When AuSbO2 (R-3m, #166) is calculated with r2SCAN, the calculated band-gap energy is 0.2 eV.
When ordered AlP0.25As0.75 (Amm2, #38) is calculated with PBE, the calculated band-gap energy is 1.3 eV.
When 1T-tin diselenide is calculated with GW (G₀W₀@PBE), the calculated band-gap energy is 0.7 eV. In the lab, it shows a band gap of 1.02 eV.
When the Mn-Ni-Sn compound Mn3Ni3Sn2 (Amm2, #38) (-1.2% (001) biaxial strain) is calculated with vdW-DF-C09, the calculated band-gap energy is 0.0 eV.
We ran LDA on Fe3Pt4Ni5 (Pmmm) (+1.2% uniaxial strain along [001]) and found that its calculated band-gap energy is 0.0 eV.
We ran r2SCAN+SOC on YGa2AlN4 (R3m) and found that its calculated band-gap energy is 1.3 eV.
When PbO (P4/nmm) is calculated with GW (G₀W₀@PBEsol), the calculated band-gap energy is 1.9 eV. Measurements on it find a band gap of 1.96 eV (α, direct).
We ran HSE06 on anatase titanium dioxide (pressure: 12 GPa) and found that its calculated band-gap energy is 3.5 eV. Experiment gives TiO2 (anatase, I41/amd) at ambient pressure a band gap of 3.2 eV (bulk value).
We ran PW91 on ordered W0.5Mo0.5O3 (P21, #4) (-0.75% [010] uniaxial strain) and found that its calculated band-gap energy is 1.2 eV.
When ordered ZrS0.5Se1.5 (P3m1, #156) (at the lattice parameters of Mo2SSe3) is calculated with LDA, the calculated band-gap energy is 0.0 eV.
We ran HSE06@PBE on ordered ZnS0.25Se0.75 (Cm, #8) and found that its calculated band-gap energy is 2.5 eV.
We ran HSE06 on ZrSiO4 (zirconium silicate) (P4/nbm, #125) and found that its calculated band-gap energy is 5.2 eV. Experiment gives ZrSiO4 (amorphous) a band gap of 6.0 eV.
We ran PW91 on ordered Ni2Ge0.25Si0.75 (Pm, #6) and found that its calculated band-gap energy is 0.0 eV.
When GeSi5N8 (Pm) (+1.5% biaxial strain in the (001) plane) is calculated with PBE, the calculated band-gap energy is 3.7 eV.
We ran LAK on a two-dimensional crystal of C (carbon) and found that its calculated band-gap energy is 0.0 eV.
We ran PBE on NbTi2MoC4 (Cmm2) and found that its calculated band-gap energy is 0.0 eV.
When SrGa2PbO6 (strontium gallium lead oxide) (R-3, #148) (pressure: 3 GPa) is calculated with HSE06, the calculated band-gap energy is 3.8 eV.
We ran LDA on LaSiGeNbO8 (I-4m2, #119) and found that its calculated band-gap energy is 2.6 eV.
We ran PBE on InBP2 (P-4m2, #115) (+2% (001) biaxial strain) and found that its calculated band-gap energy is 0.4 eV.
We ran PBEsol on a sheet of TiSn2Se6 (+3% uniaxial strain along a shortest lattice vector) (remark: doubtful: the gap is so narrow that the bands may be crossed or inverted) and found that its calculated band-gap energy is 0.1 eV.
We ran LDA on HfNbB2 (hafnium niobium boride) (Pmn21, #31) and found that its calculated band-gap energy is 0.0 eV.
We ran GW (G₀W₀@PBE) on HInO2 (Pmn21) and found that its calculated band-gap energy is 3.5 eV. Experimentally, HInO2 (Pmn21) has an optical gap of 3.7 eV (at an unstated temperature, by diffuse reflectance, on a powder).
We ran PBEsol on MnGeN2 (manganese germanium nitride) (P3m1, #156) (remark: not the ground state) and found that its calculated band-gap energy is 0.0 eV. Measurements on MnGeN2 (Pna21) find a band gap of 2.5 eV (powder, diffuse reflectance).
We ran HSE06@PBE on MgCdZn2O4 (magnesium cadmium zinc oxide) (Pm, #6) (+3% (100) biaxial strain) and found that its calculated band-gap energy is 2.3 eV.
When ordered NbSe1.5Te0.5 (P3m1, #156) (pressure: 4 GPa) is calculated with LDA, the calculated band-gap energy is 0.0 eV.
We ran HSE03 on ordered Ge0.25Si0.75 (R3m, #160) (+1% (0001) biaxial strain) and found that its calculated band-gap energy is 0.9 eV.
When the Ti-Re compound TiRe7 (P2/m, #10) is calculated with r2SCAN, the calculated band-gap energy is 0.0 eV.
We ran PBE on MoPtNi (Imm2) (+2% uniaxial strain along [001], other dimensions held) and found that its calculated band-gap energy is 0.0 eV.
We ran PBE on the Au-Ag-In compound AuAgIn (R3m, #160) and found that its calculated band-gap energy is 0.0 eV.
We ran HSE06@PBE on BaCdMgTeO6 (F-43m, #216) and found that its calculated band-gap energy is 1.9 eV.
When 2H-WS2 (P63/mmc) is calculated with GW (G₀W₀@LDA), the calculated band-gap energy is 1.5 eV. Experimentally, it has a band gap of 1.35 eV (2H, single crystal, 300 K, indirect, optical absorption).
When Mg3ZnO4 (R-3m) is calculated with GW (G₀W₀@PBE), the calculated band-gap energy is 5.1 eV.